Calculations on Cu8Ga7ZrO16 (space group P1, triclinic) with r2SCAN yield a volume per atom of 12 Å³/atom.

Calculations on Ga4SiC4 (space group P6_3mc, hexagonal) with r2SCAN yield a volume per atom of 12 Å³/atom.

With rev-vdW-DF2, we obtain for ZrTiTe4 (space group P2/m, monoclinic) a volume per atom of 28 Å³/atom.

Calculations on La4CoBr5 (space group C2/m, monoclinic) with r2SCAN yield a volume per atom of 34 Å³/atom.

Calculations on NaLa(SO4)2 (space group P-1, triclinic) with HSE06 yield a volume per atom of 13 Å³/atom. Experimentally, it has a volume of 12.27 Å³/atom (diffraction).

Calculations on ureyite (NaCrSi2O6) with r²SCAN+U yield a volume per atom of 11 Å³/atom. As measured, it has a volume of 10.50 Å³/atom (297 K, diffraction).

Calculations on 1T''-NbTe2 with r²SCAN+rVV10 yield a volume per atom of 27 Å³/atom. When NbTe2 (C2/m) is measured, the volume is 26.20 Å³/atom (diffraction).

With r2SCAN, we obtain for La2NiIr2 (space group Cmce, orthorhombic) a volume per atom of 21 Å³/atom.

With r²SCAN+rVV10, we obtain for NiTiTe2 (space group Cmce) a volume per atom of 23 Å³/atom.

With r2SCAN, we obtain for Lu8CoGe3O20 (space group P1, triclinic) a volume per atom of 13 Å³/atom.

Calculations on NaAgGeO3 (space group P212121) with r2SCAN yield a volume per atom of 14 Å³/atom.

With r2SCAN, we obtain for Na3CaTbMo4O16 (space group P-1, triclinic) a volume per atom of 15 Å³/atom.

With r2SCAN, we obtain for CoSi35C36 (space group P3m1, trigonal) a volume per atom of 10 Å³/atom.

Calculations on wurtzite-derived BeSiN2 with r²SCAN+rVV10 yield a volume per atom of 8 Å³/atom. In experiments on it, the volume is 8.36 Å³/atom (diffraction).

Calculations on double perovskite LiLa2RuO6 with r2SCAN yield a volume per atom of 12 Å³/atom. When LiLa2RuO6 (P21/c) is measured, the volume is 12.20 Å³/atom (diffraction).

Calculations on Ag3BiTe4 (space group C2/m, monoclinic) with r²SCAN+rVV10 yield a volume per atom of 27 Å³/atom.